Simulation summary

PBE+D3(BJ) run on NbSnSe2Te2 (P2/m) finished: average volume per atom = 26.4 Å3/atom
PET-OMat-S (machine-learned potential) run on Na2CdSnSe4 (C2/m) finished: average volume per atom = 25.1 Å3/atom
PET-OMat-S (machine-learned potential) run on FeMo2 (No. 164) finished: average volume per atom = 14.6 Å3/atom
PBE run on GaAl3B2P6 (No. 8) finished: average volume per atom = 17.5 Å3/atom
PBEsol run on HfIn (No. 62) finished: average volume per atom = 21.9 Å3/atom
PBEsol run on Mg5ZnCdSe7 (No. 44) finished: average volume per atom = 20.3 Å3/atom
SevenNet-l3i5 (machine-learned potential) run on HfTiSi4 (No. 6) finished: average volume per atom = 15.3 Å3/atom
PET-OMat-S (machine-learned potential) run on Li3As (No. 225) finished: average volume per atom = 14.3 Å3/atom [lab value: Li3As (P63/mmc): volume = 16.27 Å³/atom (diffraction)]
SevenNet-l3i5 (machine-learned potential) run on MgCd2O3 (No. 8) finished: average volume per atom = 15.3 Å3/atom
r²SCAN+rVV10 run on 2H-WTe2 finished: average volume per atom = 25.7 Å3/atom
PBE run on HfGe2Si3N8 (No. 8) finished: average volume per atom = 10.0 Å3/atom
r2SCAN run on fcc Au finished: average volume per atom = 17.5 Å3/atom [lab value: volume = 16.96 Å³/atom (diffraction)]